DFT results

r2SCAN meta-GGA predicts that cubic Mg6Ni16Si7 (space group Fm-3m) has a calculated energy gap of 0.0 eV.

r²SCAN+rVV10 predicts that tetragonal CoKS2 (space group I-4m2) has a density of 3.17 g/cc, a cohesive energy per atom of 3.79 eV atom⁻¹ and an electronic DOS g(EF) of 0.654 per eV per atom.

r2SCAN meta-GGA gives Sc2Pt2Al (space group Immm) a magnetic moment per atom of 0.0 μ_B/atom.

r2SCAN meta-GGA gives tetragonal AlO6SbSr2 (space group P4/mmm) a mean atomic volume of 12 A^3/atom.

r2SCAN meta-GGA gives Li7Cr3O10 (space group Fddd) a mean atomic volume of 8 A^3/atom.

LAK gives CaBe2P2 (space group P-3m1) an E_form of -0.8 eV atom⁻¹.

r²SCANh gives cubic LiMgP7 (space group P213) a calculated smallest valence-to-conduction band separation at the same k-point of 2.20 eV, a density of 2.15 g/cc and an E_hull (compound itself excluded from the hull) of 67 meV atom⁻¹.

PBE against the same mixture predicts that rhombohedral C5GdTa4 (space group R-3m) (compare: mixture) has an E(compound) − E(competing-phase mixture) in DFT-PBE of -2 meV atom⁻¹.

r²SCAN+U predicts that monoclinic CrF5Zn (space group C2/c) (remark: the magnetic order is undecided) has a maximum magnetic moment on an individual atom of 2.40 μ_B, a spontaneous magnetization of 0.41 T and an energy change from FM to the most stable non-FM ordering of 0.0 meV per magnetic atom.

r2SCAN meta-GGA predicts that Li2SiN2 (space group Pna21) has an E_form of -1.1 eV atom⁻¹.

r2SCAN meta-GGA predicts that tetragonal BCoFe (space group P4/mbm) has a magnetic moment per atom of 1.2 μ_B/atom.

r2SCAN meta-GGA gives tetragonal AuF4K (space group I4/mcm) (without spin polarization) a calculated energy gap of 2.9 eV.

HSE06 hybrid DFT predicts that rhombohedral BrCa2N (space group R-3m) has a mean atomic volume of 20 A^3/atom.

rev-vdW-DF2 gives rhombohedral CuLiTe (space group R-3m) an E_form of -0.4 eV atom⁻¹.

HSE06 hybrid DFT predicts that Mn7O8 (space group Fm-3m) has an electronic band gap at the HSE06 level of 2.14 eV.

r2SCAN meta-GGA predicts that VWC2 (space group P63/mmc) has a density of 10.78 g/cc, a cohesive energy per atom of 7.19 eV atom⁻¹ and an electronic DOS g(EF) of 0.214 per eV per atom.

GGA-PBE predicts that YbTaO (space group P4/nmm) has an E_form of -1.8 eV atom⁻¹.

r2SCAN meta-GGA gives monoclinic IrLi4O6Zn (space group Cm) a mean atomic volume of 10 A^3/atom.

r²SCAN+U predicts that NaFe2O3 (space group P21) has a mean atomic volume of 11 A^3/atom. Measurements on NaFe2O3 (P-3m1) find a volume of 10.42 Å³/atom (diffraction).

r2SCAN meta-GGA predicts that tetragonal FePTa4 (space group P4/mcc) has a calculated energy gap of 0.0 eV.

HSE06 hybrid DFT gives Be2B2O3 (space group I41/amd) a calculated smallest valence-to-conduction band separation at the same k-point of 0.58 eV.

r2SCAN meta-GGA gives tetragonal As4La2Ni3 (space group P-4m2) a mean atomic volume of 19 A^3/atom.

r²SCAN+U gives orthorhombic BeMgMnO4 (space group Pnma) a density of 3.95 g/cc.

r²SCAN+U predicts that hexagonal CrF3 (space group P6/mmm) has an E_form of -3.0 eV atom⁻¹. When CrF3 (R-3c) is measured, the formation enthalpy is -265.2 kcal/mol, or -2.875 eV/atom (298 K).